Within DFT-PBEsol, Al2PBi in R-3m is found to have a volume of 20 Å³ per atom.
Within DFT-PBE, hexagonal CsMgCl<sub>3</sub> in P6<sub>3</sub>/mmc, hexagonal is found to have a theoretical smallest direct gap of 5.111 eV. When it is measured, the band gap is 8.5 eV.
ZrSiO<sub>4</sub> in P2, monoclinic was studied in DFT-PBEsol, where its density equals 3.007 g/cm³, its mean distance to the nearest neighbour equals 1.715 Å, its lattice constant a equals 5.606 Å, its lattice constant b equals 5.800 Å, its lattice constant c equals 9.468 Å and its β of the conventional cell equals 99.44 °. Experiment gives ZrSiO4 (zircon, I41/amd) a density of 4.6 g/cm³ (298 K).
wurtzite InAs in P6<sub>3</sub>mc, hexagonal was studied in PET-MAD-S 1.6 (machine-learned potential) (remark: without LO-TO splitting), where its highest zone-center phonon frequency equals 210 cm⁻¹. Experiment gives InAs (P63mc) a highest zone-centre phonon of 217.2 cm⁻¹ (nanostructure, 78 K, Raman scattering).
Within DFT-PBE, Pd3Fe in P4/mmm (remark: not the ground state) is found to have a volume of 15 Å³ per atom.
wurtzite GeC (wurtzite starting geometry) was studied in r2SCAN+SOC, where its volume equals 12 Å³ per atom.
2H-WS<sub>2</sub> was studied in GFN1-xTB (tight binding) (remark: doubtful: it relaxed to a cell whose proportions differ from the given one's by over 8%), where its shear modulus (Hill average) equals 36.79 GPa, its Young's modulus (Hill average) equals 92.44 GPa, its elastic constant C11 equals 204.6 GPa, its elastic constant C12 equals 40.09 GPa and its elastic constant C13 equals 15.21 GPa. Measurements on WS2 (P63/mmc) find a Young's modulus of 302.4 GPa (monolayer).
AlCo<sub>2</sub>Ni in P2<sub>1</sub>/m, monoclinic was studied in vdW-DF, where its net magnetic moment equals 0.7 μB per atom.
CdGeI<sub>4</sub> in Pm, monoclinic (uniaxially strained by -0.75% along [010]) was studied in PBE+D3(BJ), where its energy relative to the unstrained cell equals 0.232 meV/atom and its uniaxial stress, positive in tension equals -0.273 GPa.
TiTaW<sub>2</sub>N<sub>4</sub> in P2/m, monoclinic (2.5 GPa) was studied in PET-OMat-S (machine-learned potential) (remark: doubtful: it relaxed to a cell whose proportions differ from the given one's by over 8%), where its volume equals 10 Å³ per atom.
Within revPBE, ZrGeO4 in Cmmm is found to have a mean electron effective mass of 0.32 electron masses.
KCuAgI<sub>3</sub> in Pmm2, orthorhombic was studied in DFT-PBEsol, where its hole mass (harmonic mean over directions) equals 0.707 m_e, its shear modulus (Hill average) equals 7.48 GPa and its Young's modulus (Hill average) equals 20.46 GPa.
W<sub>2</sub>MoSi<sub>6</sub> in C222, orthorhombic ((100) plane strained biaxially by +2.4%) was studied in HSE03, where its theoretical band gap equals 0.2 eV.
VN in Fm-3m was studied in CHGNet 0.3.0 (machine-learned potential) (remark: without LO-TO splitting), where its highest zone-center phonon frequency equals 213 cm⁻¹.
Within DFT-PBEsol, Al2InGaO6 in R3 (on the lattice of Sc2InGaO6) (remark: without LO-TO splitting) is found to have a highest zone-center phonon frequency of 547 cm⁻¹.
Within GFN1-xTB (tight binding), PbSi4C5 in R3m is found to have an elastic constant C13 of 74.47 GPa, an elastic constant C33 of 399.4 GPa, an elastic constant C44 of 90.88 GPa, a Poisson's ratio (Hill average) of 0.240, a longitudinal speed of sound in a polycrystal of 8.050 km/s and a transverse speed of sound in a polycrystal of 4.710 km/s.